Formula & Space group & Case & Theory & Remark & Result & lab value \\
\hline
Sn$_2$CN$_4$ & #41 & - & HSE06 & - & calculated energy band gap 2.95 eV & - \\
CaHOF & #160 & +0.8% biaxial strain parallel to (0001) & HSE06 & - & lowest Γ-point phonon frequency excluding acoustic modes (imaginary reported as negative) 229.6 cm⁻¹ & - \\
zirconium tungstate (ZrW$_2$O$_8$) & #164 & - & HSE06+D3 & doubtful: two programs disagree under rVV10 & average volume per atom 16.8 Å³/atom & ZrW2O8 (P213): volume = 17.44 Å³/atom (diffraction) \\
Sn$_3$STe$_2$ & #8 & - & r²SCAN & - & Sn-site bond distance averaged over the first neighbor shell 3.117 Å & - \\
La$_3$SbBiAs & #15 & - & PBEsol & - & average volume per atom 32.4 Å³/atom & - \\
aluminum nitride (AlN) & - & +1.12% [0001]/[11$\bar{2}$0] shear strain & r²SCAN & - & total energy per atom referenced to zero strain 0.503 meV/atom; shearing stress 1.381 GPa & - \\
ordered MoSe$_{0.5}$Te$_{1.5}$ & #6 & -1.5% uniaxial deformation along [100] & r²SCAN+D3(BJ) & - & N(E) within ~0.2 eV of E$_F$ 0.202 states/eV per atom; total energy per atom referenced to zero strain 2.222 meV/atom; uniaxial stress (tension positive) -1.995 GPa & - \\
Ba2RhPd & R3m & +0.75% uniaxial strain along [1-100] & r²SCAN & - & a-axis length 4.514 Å; lattice parameter c 26.08 Å; density 5.269 g cm⁻³; average distance from each atom to its closest neighbor 2.937 Å; shortest bond length from Ba to its first coordination sphere 3.279 Å; longest center-to-vertex distance in the Ba coordination polyhedron 3.314 Å & - \\
Ti$_6$Si$_2$C & #123 & - & LDA & - & N(E) within ~0.2 eV of E$_F$ 1.132 states/eV per atom & - \\
CdPb3Se2STe & Cm & - & PET-OMAD-S (machine-learned potential) & - & bulk elastic modulus 26 GPa & - \\
Hf$_3$Fe$_2$Ni & #123 & uniaxial ε_[100] = +3%, ε$_⊥$ = 0 & WC & - & N(E) within ~0.2 eV of E$_F$ 0.870 states/eV per atom; uniaxial stress (tension positive) 8.277 GPa & - \\
Ti$_4$C$_2$SbTe & #187 & - & PBEsol & doubtful: the average over energy may be far from the value at the Fermi level itself, and can even change the other way & N(E) within ~0.2 eV of E$_F$ 0.539 states/eV per atom & - \\